Calculated properties

Task: estimate the DFT (LDA) result for BaClHS (No. 186).
Answer: calculated Eg (direct) 3.486 eV

Task: estimate the hybrid DFT (HSE06) result for MgAl2O4 spinel (Fd-3m) (-1.6% biaxial strain in the (111) plane).
Answer: calculated Eg (direct) 7.392 eV

Task: estimate the rVV10 result for O₈TiW₂ (No. 12) (on the lattice of ZrW2O8).
Answer: calculated Eg (direct) 2.304 eV

Q: What does DFT (PBEsol) give for Mg₃SeTe₅Zn₃ (No. 156)?
A: The calculated Eg (direct) is 0.656 eV.

Q: What does TPSSh give for Li₂NO₄Tl (No. 121)?
A: The calculated Eg (direct) is 3.898 eV.

Task: estimate the DFT (LDA) result for HfZrO4 (Pmn21).
Answer: calculated Eg (direct) 3.079 eV

Task: estimate the WC result for tetragonal HfO₂.
Answer: calculated Eg (direct) 4.711 eV
Measurements on HfO2 (phase not stated) find a smallest direct gap of 5.9 eV.

Task: estimate the hybrid DFT (HSE06) result for F₆GeSr (No. 166).
Answer: calculated Eg (direct) 8.326 eV

Task: estimate the hybrid DFT (HSE06) result for AlGa₂N₂P (No. 44) (+1.5% biaxial strain in the (100) plane).
Answer: calculated Eg (direct) 0.923 eV, strain-induced change in total energy 6.355 meV atom⁻¹ and average in-plane stress (tensile positive) 4.971 GPa

Q: What does DD-r2SCANH give for Bi4Te3S3 (Pmn21) (+1.5% shear strain between [010] and [100])?
A: The calculated Eg (direct) is 1.261 eV.
Experimentally, unstrained Bi2Te1.5S1.5 (alloy, R-3m) has a band gap of 0.2 eV (ARPES at 10-80 K).

Task: estimate the DFT (LDA) result for Ag₂CdSeSiTe₃ (No. 8) (-3.6% biaxial strain in the (100) plane, other dimensions held).
Answer: calculated Eg (direct) 0.382 eV

Q: What does hybrid DFT (HSE06) give for double perovskite AlO₆Sr₂Ta (No. 225) (at 2 GPa)?
A: The calculated Eg (direct) is 5.227 eV.

Q: What does rev-vdW-DF2 give for ordered In₀.₂₅Al₀.₇₅As₀.₇₅Sb₀.₂₅ (No. 156)?
A: The calculated Eg (direct) is 0.333 eV.

Q: What does PBE0+SOC give for ZnPbF6 (R-3) (+3% uniaxial strain along [1-100])?
A: The calculated Eg (direct) is 4.896 eV, the strain-induced change in total energy is 1.094 meV atom⁻¹ and the tension-positive uniaxial stress is 0.788 GPa.

Q: What does DFT (LDA) give for AuAsO2 (P21/m)?
A: The calculated Eg (direct) is 1.717 eV.

Q: What does DFT (PBEsol) give for MgPSbSn (No. 24) (on the lattice of MgSnPAs)?
A: The calculated Eg (direct) is 0.514 eV.